DFT results

Task: estimate the PBEsol result for MgZnNF(11-20) (P-6m2, hexagonal) (7.0 Å film).
Answer: ionisation energy 4.6 eV

Q: What does PBE give for Ge-site Bi (next to 4 Ge) in ordered Ge0.4Si0.6 (C2/m, monoclinic) (1 in 12)?
A: The a-axis lattice constant is 6.913 Å, the cell length b is 3.981 Å, the cell length c is 16.37 Å, the average nearest-neighbor distance at the 4-coordinate dopant site is 2.712 Å and the ΔV/V (per-atom volumes) is 2.545 %.

Q: What does MACE-MPA-0 (machine-learned potential) give for scheelite-type strontium tungsten oxide(001) (8.9 Å film)?
A: The surface energy γ is 0.5 J m⁻².

Task: estimate the PBEsol+D3 result for ordered Ge0.5Si0.5O2(001) (P21/c, monoclinic) (9.4 Å film) (remark: doubtful: it includes the strain energy of another functional's geometry).
Answer: surface energy γ 2.2 J m⁻²

Task: estimate the AM05 result for intermetallic NiTi2 (Fm-3m, cubic).
Answer: DOS within ~0.2 eV of EF 1.873 states/eV per atom and average electron speed at the Fermi level 2.095 10⁵ m/s

Task: estimate the EAM (force field) result for intermetallic NiCu5(110) (P4/mmm, tetragonal) (5.3 Å film).
Answer: surface energy γ 2.2 J m⁻²

Q: What does PBEsol give for tetragonal tungstic oxide (P4/nmm, tetragonal)?
A: The calculated energy band gap is 0.5 eV.
As measured, WO3 (phase not stated) has a band gap of 2.8 eV (indirect, approximate).

Task: estimate the PBE result for a neutral Al vacancy (site 1 of 8) in ordered AlP0.375As0.625 (Cm, monoclinic) (32-atom cell).
Answer: avg. 1NN radial relaxation around the defect (+ outward, − inward) -0.034 Å and maximum host-atom displacement 0.104 Å

Task: estimate the PBE result for WSiC2(11-20) (P3m1, trigonal) (6.2 Å film).
Answer: average nearest-neighbor distance ⟨dNN⟩ 1.891 Å, distance between the top and bottom atomic planes of the slab 4.940 Å and minimum atomic pair distance r_min 1.805 Å

Q: What does SevenNet-0 (machine-learned potential) give for MoGeSi(001) (Cmcm, orthorhombic) (7.0 Å film)?
A: The surface energy γ is 0.9 J m⁻².

Task: estimate the LDA result for chalcopyrite copper indium ditelluride.
Answer: a-axis lattice constant 6.099 Å and cell length c 12.21 Å
Experimentally, CuInTe2 (I-42d) has a = 6.16, c = 12.34 Å (experimental value quoted from Hahn et al.).

Q: What does PBEsol give for vanadium-site Ru in C15 ZrV2 (Fd-3m, cubic) (1 in 16) (remark: doubtful)?
A: The DOS within ~0.4 eV of EF is 1.510 states/eV per atom.

Q: What does MACE-MPA-0 (machine-learned potential) give for the (0001) surface of SnO2 (P3221) (10.4 Å film)?
A: The surface energy γ is 0.4 J m⁻².

Task: estimate the BLYP result for a neutral Cl vacancy in CaCl2 (calcium dichloride) (Fm-3m, cubic) (24-atom cell, Cl-rich) (remark: doubtful: it includes the strain energy of another functional's geometry).
Answer: E_form 4.2 eV

Q: What does PBEsol give for VTiCN(11-20) (R3m, rhombohedral) (5.9 Å film)?
A: The work function Φ is 4.0 eV.

Task: estimate the PBE result for the (110) face of palladium bismuth antimonide (PdBiSb) (P-1, triclinic) (9.4 Å film).
Answer: average nearest-neighbor distance ⟨dNN⟩ 2.733 Å, distance between the top and bottom atomic planes of the slab 7.820 Å and minimum atomic pair distance r_min 2.664 Å